DFT-PBEsol predicts that V₃AgS₆ (vanadium silver sulfide) (space group R-3, no. 148) has a mean atomic volume of 17.4 A^3/atom.
DFT-PBEsol predicts that Pd2Ge2SeS (space group P21) has a mean atomic volume of 17.5 A^3/atom.
PET-OMat-S (machine-learned potential) predicts that Ag₂GeSTe₂ (space group Cmc2₁, no. 36) has a mean atomic volume of 28.7 A^3/atom.
DFT (r2SCAN) gives the Rb-Na-Bi compound Rb₂NaBi (space group Cmcm, no. 63) a mean atomic volume of 43.6 A^3/atom.
CHGNet 0.3.0 (machine-learned potential) predicts that Rb2TcBr2I4 (space group C2/m) has a mean atomic volume of 41.3 A^3/atom.
DFT (r2SCAN) predicts that ZrPd2Si2 (space group I4/mmm) has a mean atomic volume of 15.8 A^3/atom.
DFT-PBEsol predicts that Hf₂Zr₂C₂SO (space group P2/m, no. 10) has a mean atomic volume of 13.5 A^3/atom.
MACE-MPA-0 (machine-learned potential) gives Nb₂CrRuN₂ (niobium chromium ruthenium nitride) (space group P4mm, no. 99) a mean atomic volume of 11.7 A^3/atom.
DFT-PBEsol predicts that Ag₄AlGa₃Te₈ (silver aluminum gallium telluride) (space group P1, no. 1) has a mean atomic volume of 28.9 A^3/atom.
SevenNet-l3i5+D3(BJ) (machine-learned potential) gives InGa3Al2Te6 (space group Cm) a mean atomic volume of 30.3 A^3/atom.
rSCAN predicts that La2S3 (space group R-3c) has a mean atomic volume of 29.6 A^3/atom. In experiments on La2S3 (Pnma), the volume is 25.78 Å³/atom (diffraction).
r2SCAN+D3(BJ)-ATM gives TlTaSe₃ (thallium tantalum selenide) (space group Pnma, no. 62) a mean atomic volume of 25.9 A^3/atom.
hybrid DFT (HSE06) gives CdGaSbSe (space group R3m, no. 160) a mean atomic volume of 29.0 A^3/atom.
DFT (r2SCAN) gives Cu₂Ge₃O₈ (space group C2/m, no. 12) (remark: not the ground state) a mean atomic volume of 10.3 A^3/atom.
r2SCAN+rVV10 predicts that Zr2Ni4AlSb (space group C2/m) has a mean atomic volume of 15.0 A^3/atom.
hybrid DFT (HSE06) predicts that RuZn4Cd2 (space group I4/mmm) has a mean atomic volume of 17.2 A^3/atom.
DFT-PBEsol gives LaNi₂BiSb (lanthanum nickel bismuth antimonide) (space group P4/nmm, no. 129) a mean atomic volume of 20.6 A^3/atom.
DFT-PBEsol predicts that the La-Au-Ag-Al compound La₂Au₃AgAl₄ (space group P-4m2, no. 115) has a mean atomic volume of 20.4 A^3/atom.
hybrid DFT (HSE06) gives In3Ag5 (space group Amm2) a mean atomic volume of 19.6 A^3/atom.
PET-OMat-S (machine-learned potential) predicts that the Ni-Ag-Al compound Ni₄AgAl₅ (space group P4/mmm, no. 123) has a mean atomic volume of 12.9 A^3/atom.
MS0 gives CsRb₂ScF₆ (cesium rubidium scandium fluoride) (space group Fm-3m, no. 225) a mean atomic volume of 22.0 A^3/atom.
PET-OMat-S (machine-learned potential) gives ScTlGeCl₆ (space group P312, no. 149) a mean atomic volume of 31.4 A^3/atom.
DFT-PBEsol predicts that Ti₃Cr₂N₅ (titanium chromium nitride) (space group Immm, no. 71) has a mean atomic volume of 9.0 A^3/atom.
r2SCAN+rVV10 predicts that Tl4InI5 (space group Immm) has a mean atomic volume of 41.8 A^3/atom.